1. CoCa3N3 in P63/m, #176: r2SCAN mean atomic volume 15.7 Å^3/atom
2. 2H-chromium disulfide in P63/mmc, #194: HSE06+D3 mean atomic volume 16.3 Å^3/atom
3. ZnTeO4 in P2/c, #13: r2SCAN mean atomic volume 11.2 Å^3/atom
4. Zn4Ca2NaN4F in P21/m, #11: r2SCAN mean atomic volume 12.5 Å^3/atom
5. Zn2VO4 in Imma: r²SCAN+U mean atomic volume 10.6 Å^3/atom
6. NdN in P63mc: LDA mean atomic volume 19.1 Å^3/atom; vs observed: NdN (Fm-3m): volume 16.90 Å³/atom (diffraction)
7. Cd3MnO4 in I4/mmm: r²SCAN+U mean atomic volume 12.6 Å^3/atom
8. BiTl2Sb in Fm-3m, #225: r2SCAN mean atomic volume 29.9 Å^3/atom